First-principles data

| Formula | Space group | Case | Theory | Remark | Result | lab value |
|---|---|---|---|---|---|---|
| RbCu2F5 | #15 | - | r²SCAN | - | volume per atom 14.5 A^3/atom | - |
| CsMnCl3 | #194 | - | r²SCAN+U+rVV10 | - | formation energy -1.98 eV atom⁻¹ | CsMnCl3 (CsMnCl3-I, rhombohedral, R-3m): formation enthalpy -228.8 kcal/mol, or -1.984 eV/atom (298 K, solution calorimetry) |
| LaSeS | P21/c | - | r²SCAN | - | volume per atom 24.6 A^3/atom | - |
| LiMnO2 | #62 | - | r²SCAN+U+rVV10 | - | volume per atom 9.1 A^3/atom | LiMnO2 (Pmmn): volume 9.23 Å³/atom (diffraction) |
| Rb2SiF6 | #225 | shells: F 2p | PBE-1/2 on F 2p | - | excess of the least direct gap over the band gap in PBE-1/2 on F 2p 0.00 eV | - |
| AuGaBi | Cmce | - | PBE | - | calculated electronic band gap 0.00 eV | - |
| NiAs-type CoSe | #194 | j: 0.44, double counting: fixed, kelvin: 600 | PBEsol+DMFT at 600 K with J = 0.44 eV and a fixed double counting, paramagnetic | - | DMFT bandgap E_g in the PM phase 0.0 eV; DMFT mass enhancement 1.8; linear specific-heat coefficient γ (DMFT, per f.u.) 9.8 mJ/(mol K²); largest PM-state long-lived site magnetic moment along one axis calculated with DMFT 0.5 μ_B; largest single-axis instantaneous local moment from dynamical mean-field theory 1.40 μ_B | - |
| ZrNbRu2As2 | #115 | - | PBEsol | - | volume per atom 17.7 A^3/atom | - |
| Ge3O4F4 | #10 | - | r²SCAN+rVV10 | - | G-modulus 48 GPa; modulus of elasticity 120 GPa | - |
| ThRu2Sn | #225 | - | r²SCAN | - | formation energy -0.40 eV atom⁻¹ | - |
| ScNiB2 | #62 | - | PBE | - | G-modulus 112 GPa; modulus of elasticity 276 GPa | - |
| FeTaV2O8 | #10 | double counting: following, kelvin: 600 | PBEsol+DMFT at 600 K, paramagnetic | - | E_g (DMFT, paramagnetic) 0.4 eV; largest PM-state long-lived site magnetic moment along one axis calculated with DMFT 4.6 μ_B; largest single-axis instantaneous local moment from dynamical mean-field theory 4.66 μ_B | - |
| RbBa2Nb3O10 | #1 | - | HSE06 | - | calculated lowest direct bandgap 4.07 eV; density 5.69 g/cm3; decomposition energy (negative if stable) 41 meV per atom | - |
| pyrochlore Sm2Tc2O7 | - | - | r²SCAN | - | current spin polarization along the optimal direction 0.0 %; largest altermagnetic band splitting 0.00 eV; average altermagnetic (AM) splitting of opposite-spin bands 0.000 eV; altermagnetic (AM) stabilisation energy ΔE = min(E_non-AM) − min(E_AM) -6.8 meV per magnetic atom | - |
| La2InSe4Br | #12 | - | r²SCAN+rVV10 | - | density 6.13 g/cm3; decomposition energy (negative if stable) 47 meV per atom; E_coh 4.70 eV atom⁻¹ | - |
| LaCu2Ge2 | #139 | - | PBE | - | magnetic moment per atom 0.00 μB/atom | - |
| MgFe2F6 | #65 | - | r²SCAN+U | the magnetic order is undecided | energy change from FM to the most stable non-FM ordering -11 meV per magnetic atom | - |
| BaF2 | #11 | - | PBE | - | volume per atom 19.4 A^3/atom | BaF2 (Fm-3m): volume 19.86 Å³/atom (diffraction) |
| SiO2 | #9 | - | r²SCAN | - | formation energy -3.01 eV atom⁻¹ | formation enthalpy -907.4 kJ/mol, or -3.135 eV/atom (298.15 K, assessed thermochemical data) |
| CaO2 | Cmce | - | r²SCAN | - | volume per atom 12.6 A^3/atom | - |
| La4Pt3 | #220 | - | PBE | - | formation energy -1.02 eV atom⁻¹ | - |
| Fe2Se3 | #59 | - | PBE | - | formation energy -0.22 eV atom⁻¹ | - |
| Ce3B2N4 | #71 | - | PBE | - | density 7.16 g/cm3; decomposition energy (negative if stable) -14 meV per atom; E_coh 6.56 eV atom⁻¹; density of states at the Fermi level 1.02 per eV per atom | density 6.86 g/cm³ (orthorhombic, single crystal, calculated from X-ray cell) |
| K4Na5Rh2O9 | P-1 | - | r²SCAN | - | calculated lowest direct bandgap 1.07 eV | - |
| MnAlCrO4 | #74 | - | r²SCAN+U | the magnetic order is undecided | magnetic moment per atom 0.00 μB/atom | MnAlCrO4 (spinel, Fd-3m): saturation moment per atom 0.179 μB (0 K) |
| SrPdF6 | #166 | - | r²SCAN | - | volume per atom 13.1 A^3/atom | - |
| K2NiF4-type Sr2MnO4 | - | - | r²SCAN | - | magnetic moment per atom 0.00 μB/atom | - |
| La2ZnTiO6 | #14 | - | r²SCANh | - | magnetic moment per atom 0.00 μB/atom | - |
| PdSnF8 | Imm2 | - | r²SCAN | - | density 4.85 g/cm3; decomposition energy (negative if stable) 36 meV per atom; E_coh 3.40 eV atom⁻¹ | - |
| Ta4WReB4 | P4/m | - | PBE | - | density 15.51 g/cm3; E_coh 8.06 eV atom⁻¹; density of states at the Fermi level 0.36 per eV per atom | - |
| Ni2VSi | I4/mmm | - | r²SCAN | - | G-modulus 52 GPa; modulus of elasticity 143 GPa | - |
| KSr2ScSe4 | #13 | - | r²SCAN | - | magnetic moment per atom 0.00 μB/atom | - |